Simulation summary

Compound	Space group	Case	Theory	Remark	Result	experiment
SC16 AlAs	-	at the lattice parameters of GaAs	GAM	-	softest optical mode frequency at q = 0 (negative if unstable) 90.42 1/cm	-
Br	I4/m, no. 87	-	HSE06+D3	-	V/N 40.7 Å³ per atom	Br (Cmce): volume = 31.89 Å³/atom (5 K, diffraction)
Li4CuPBrCl	Imm2	-	PET-OMat-S (machine-learned potential)	-	V/N 21.5 Å³ per atom	-
Cu2SnSiS4	I-42m, no. 121	-	r2SCAN meta-GGA	doubtful: two programs disagree under PBEsol	lattice parameter c 9.125 Å	-